Nb3B2 [P4/mbm], (101) face, 5.8 Å film by r²SCAN => density of states N(E) averaged over approximately EF ± 0.2 eV 0.607 states/eV per atom
Bi8Se3 [C2/m], phosphorus replacing selenium (6-fold site), 1 in 9 by vdW-DF2 => calculated energy gap between occupied and unoccupied states 0.000 eV
Ti5Si [R32], (10-10) face, 7.2 Å film by BEEF-vdW => density of states N(E) averaged over approximately EF ± 0.2 eV 1.413 states/eV per atom
Ba2CaTaO6 [C2/m], (010) face, 5.9 Å film by HSE => density of states N(E) averaged over approximately EF ± 0.2 eV 0.696 states/eV per atom
Co6Pd [R-3m] by r²SCAN => magnetic moment 1.65 μ_B/atom
LiScAuAl [F-43m], lutetium replacing scandium, 1 in 8 by HSE => calculated largest spacing between adjacent energy levels near the Fermi level 0.620 eV, calculated energy gap between occupied and unoccupied states 0.620 eV
CaNiSi2 [Cmcm], (001) face, 7.8 Å film by mBEEF => electron work function 4.19 eV
NaF3 [R-3m] by GGA-PBEsol => volume per atom 15.5 Å³ per atom
B2 IrAl, tungsten replacing iridium, 1 in 16 by MACE-MPA-0 (machine-learned potential) => substitution energy E_sub 2.53 eV
ScZr4N5 [I4/m], (110) surface, 10.1 Å film by r²SCAN => surface energy 2.39 J m⁻²
SrCoAsO6 [P312] by HSE => maximum spin magnetic moment on a single atom 1.653 μB
Ta4NbMo2 [Cmmm] by r2SCAN+SOC => volume per atom 17.8 Å³ per atom
TiMo3Ge7Si [Pm], neutral titanium-on-molybdenum antisite (site 3 of 3), 24-atom cell by DFT-LDA => density of states N(E) averaged over approximately EF ± 0.4 eV 0.457 states/eV per atom
AmAs [Fm-3m] by GGA-PBEsol => bulk modulus K 74 GPa
CaAs2 [Pnma], (010) face, 3.8 Å film by DFT-LDA => ionisation energy 4.80 eV
BaGe7P12 [R-3] by GGA-PBEsol => Hill shear modulus 34.54 GPa, isotropic Young's modulus in the Voigt–Reuss–Hill (VRH) scheme 82.78 GPa, stiffness matrix element C11 105.2 GPa, stiffness matrix element C12 21.07 GPa
β-TeI [C2/m], Sb substituting for Te (5-fold site), 1 in 12 by r2SCAN+D3(BJ) => a 15.66 Å, unit cell dimension b 4.214 Å, lattice parameter c 12.25 Å, mean dopant–neighbour distance over the 5 closest atoms 3.122 Å, relative change in volume per atom -0.297 %
BaSrSi [F-43m], (110) face, 13.6 Å film by N12-SX => E_vac − E_CBM 2.19 eV
MgSiO3 post-perovskite [Cmcm], Rh substituting for Mg, 1 in 12 by GGA-PBEsol => M_tot per cell 1 μB, maximum spin magnetic moment on a single atom 0.649 μB
ordered Ge0.8Si0.2 [I41/amd], (101) face, 11.8 Å film, hydrogen-capped by r2SCAN+rVV10+SOC => E_vac − E_CBM 3.44 eV
FeCo2NiSe6 [R3] by r²SCAN => density of states N(E) averaged over approximately EF ± 0.4 eV 0.543 states/eV per atom
h-WO3 [P6/mmm], manganese replacing tungsten, 16.7% Mn by r2SCAN+rVV10 (remark: doubtful: the moment doesn't fit the electron count, so bands are partly filled on this k-mesh) => M_tot per cell 1.444 μB, maximum spin magnetic moment on a single atom 2.242 μB
ZnO2 [Pa-3] by DFT-LDA => calculated largest spacing between adjacent energy levels near the Fermi level 2.319 eV, calculated energy gap between occupied and unoccupied states 2.319 eV [measured: ZnO2 (Pa-3): band gap = 4.5 eV (nanostructure, optical measurement)]
Ti3Nb3Ge2Si [P-62m], (10-10) face, 11.8 Å film by r2SCAN+SOC => electron work function 4.05 eV
CdZn2Te3 [C2221], neutral tellurium vacancy (next to 2 Cd and 2 Zn), 24-atom cell, from the pure elements by MS-PBEl (remark: doubtful: it includes the strain energy of another functional's geometry) => defect formation energy 2.46 eV
InGaSe2 [P-1] by GGA-PBEsol => E_f -0.45 eV per atom
Cu3GeO4, (010) film, about 11 Å thick (on the ordered crystal's own axes), with Se for the outermost O by GGA-PBEsol => near-EF spin polarization -33.72 %, maximum spin magnetic moment on a single atom 0.239 μB
In4Al3P4As3 [P1], neutral arsenic vacancy (next to 3 Al and 1 In), 28-atom cell by GGA-PBEsol (remark: doubtful: the moment doesn't fit the electron count, so bands are partly filled on this k-mesh) => M_tot per cell 0.867 μB, maximum spin magnetic moment on a single atom 0.073 μB
Ge7S3SeTe3 [P1], tin replacing germanium (site 3 of 7), 1 in 14 by HSEsol => calculated energy gap between occupied and unoccupied states 0.084 eV
Fe3Ga2 [R-3m], (10-11) face, 4.2 Å film by r²SCAN => surface energy 1.54 J m⁻²
Ru10CuRh5Pt4 [P3m1], far pair by PET-OMat-S (machine-learned potential) => pair interaction energy (negative = attractive) 0.029 eV
β-InSe, mercury replacing indium, 1 in 16 by DFT-LDA (remark: doubtful: it includes the strain energy of another functional's geometry) => substitution energy E_sub 1.05 eV